First-principles data

As measured, RbI (Fm-3m) has a volume of 49.21 Å³/atom (diffraction). According to RPBE, rock-salt RbI (Fm-3m) has a volume per atom of 58.2 Å³ per atom.

At the SevenNet-l3i5 (machine-learned potential) level, Ti3Sn (Pm-3m, No. 221) (-1.5% uniaxial strain along [001]) shows a volume per atom of 18.1 Å³ per atom.

At the LDA level, InSe (Pnnm, No. 58) (started as P21/c) shows a volume per atom of 24.7 Å³ per atom.

At the PBE level, Sc2NiZn (P63cm, No. 185) shows a ΔH_f of -0.34 eV atom⁻¹.

Experimentally, MgGeO3 (Pbca) at ambient pressure has an optical gap of 5.68 eV (polycrystal, 295 K, diffuse reflectance). At the GW (G₀W₀@LDA) level, MgGeO3 (P4mm, No. 99) (at 1.5 GPa) shows a calculated energy band gap of 3.65 eV.

When unstrained Se (hexagonal (grey, metallic), P3121) is measured, the static permittivity is 8.5 (at 3.3 cm wavelength). According to PBE+D3(BJ), Se (P3121, No. 152) (+2% uniaxial strain along [11-20]) (remark: doubtful) has a static dielectric constant ε_0 of 24.3.

According to PET-MAD-S 1.6 (machine-learned potential), Rb2SnPbI6 (P4/mmm, No. 123) has a volume per atom of 49.2 Å³ per atom.

At the r2SCAN level, CuZr (Cm, No. 8) (+3% biaxial strain in the (010) plane, other dimensions held) shows a density of electronic states g(E) within roughly 0.2 eV on either side of the Fermi level of 0.950 states/eV per atom.